Simulation summary

r2SCAN run on ScRh4Ir (space group C2/m) finished: flat-surface absorptance averaged over the solar spectrum = 26 %, plasmonic quality factor −ε1/ε2 at 633 nm = 0.58, spectral reflectance at 633 nm = 73 %, visible light transmission (VLT) at 10 nm film thickness = 13 %, reflectance contrast between polarisations at 633 nm = 7 points, average interband ε2 from 800 to 2500 nm = 95.3
an optimally tuned hybrid with spin-orbit coupling run on Bi12SnO20 (space group I23) finished: theoretical bandgap = 3.4 eV; vs expt.: band gap 2.86 eV (powder, 295 K, diffuse reflectance)
G0W0@r2SCAN run on CdZn4S5 (space group P3m1) finished: minimum direct band gap Eg (G0W0 on r2SCAN) = 2.91 eV, difference between the direct and fundamental band gaps (G0W0 from r2SCAN) = 0.00 eV; vs expt.: CdZn4S5 (alloy, F-43m): band gap 3.25 eV (film, 190 nm, optical absorption)
HSE06 run on CaInBrCl2 (space group Cmcm) finished: theoretical Eg (direct) = 4.05 eV
PBEsol run on SrZnSb2 (space group P4/nmm) finished: mass density = 6.18 g cm⁻³, N(EF) = 0.15 per eV per atom
rev-vdW-DF2 run on NaAsS2 (space group Cc) finished: mass density = 2.91 g cm⁻³, energy relative to the most stable decomposition products = -51 meV per atom; vs expt.: NaAsS2 (monoclinic, P21/c): density 2.86 g/cm³ (directly measured density)
r2SCAN+rVV10 run on Ca5As3 (space group P6_3/mcm) finished: mass density = 3.40 g cm⁻³, energy relative to the most stable decomposition products = -29 meV per atom, cohesive energy = 3.86 eV/atom, N(EF) = 0.06 per eV per atom; vs expt.: density 3.42 g/cm³ (Mn5Si3 type, X-ray density)
r2SCAN+rVV10 run on CaCd2I4Br2 (space group Pmmn) finished: mass density = 4.89 g cm⁻³, cohesive energy = 2.72 eV/atom
isotropic Eliashberg theory in PBEsol run on Zr6RuPb2 (space group P-62m) finished: Tc (isotropic Migdal–Eliashberg) = 6.1 K
r2SCAN run on LiCaPdH3 (space group P6_3/m) finished: cell volume per atom = 13 Å^3/atom
r2SCAN run on CsPbBiS3 (space group P3m1) finished: formation energy from the elements = -0.8 eV/atom
PBE run on Zr2RuH (space group I4/mcm) finished: cell volume per atom = 15 Å^3/atom
r2SCAN+rVV10 run on NaBeF3 (space group P-1) finished: mass density = 2.54 g cm⁻³, energy relative to the most stable decomposition products = -11 meV per atom, cohesive energy = 4.90 eV/atom
optB86b-vdW run on MgGa2As2S4 (space group P-3m1) finished: mass density = 3.69 g cm⁻³, energy relative to the most stable decomposition products = 18 meV per atom
optB86b-vdW run on CaSeO2 (space group P-1) finished: theoretical bandgap = 1.9 eV
HSE06 run on RbHf2N3 (space group I4/mmm) finished: formation energy from the elements = -1.4 eV/atom
HSE06 run on gamma-Na2BeF4 (space group Pnma) finished: theoretical Eg (direct) = 9.14 eV
r2SCAN+rVV10 run on Pb3Po2Se (space group P-3m1) finished: static dielectric constant κ = 628
a calculation of effective masses (r2SCAN on HSE06's structure, without spin-orbit coupling) run on RbCuO (space group Pnma) finished: average effective mass of holes with the r²SCAN functional = 1.00 mₑ, electron density-of-states effective mass = 2.50 mₑ, smallest principal value of the conduction-band effective mass tensor = 0.65 mₑ, m*e along the heaviest axis = 2.83 mₑ, splitting between the lowest and next conduction bands at the conduction band minimum = 0.42 eV, DOS effective mass md* for holes = 4.40 mₑ
r2SCAN run on KCu2Si2 (space group I4/mmm) finished: formation energy from the elements = 0.1 eV/atom
r2SCAN+rVV10 run on antiperovskite K3AuO finished: highest value of the Brillouin figure n⁷p²/(ρv) = 25.9 10⁻⁹ m² s/kg, dn_avg/dP = 17.22 10⁻³ per GPa, highest photoelastic stress coefficient = 65 per TPa, maximum M2 (longitudinal acoustic mode) = 53.63 10⁻¹⁵ s³/kg
r2SCAN run on Tl2Ag2SiS4 (space group Ibam) finished: ε_elec from r2SCAN = 7.23
r2SCAN+rVV10 run on Na2LiAlF6 (space group R3) finished: formation energy from the elements = -3.4 eV/atom
linear response in PBEsol run on PdAl2 (space group Fm-3m) finished: λep = 0.39